| formula | space group | case | theory | result | experiment |
|---|---|---|---|---|---|
| Mo1 S2 Se2 Sn1 | No. 156 | - | rVV10 | density of states within about 0.2 eV of the Fermi level 0.284 states/eV per atom | - |
| Co2OS | P-6m2 | - | BLYP | lowest optical phonon at the zone centre (negative if imaginary) 125.9 cm⁻¹ | - |
| Nb1 O3 Sr1 | No. 140 | - | DFT (PBEsol) | volume 13.1 Å³/atom | Nb1 O3 Sr1 (Pnma): volume 13.07 Å³/atom (diffraction) |
| ordered Ga0.25Al0.75N | No. 12 | ε_biax = +1% in the (001) plane | DFT (PBEsol) | volume 10.3 Å³/atom | - |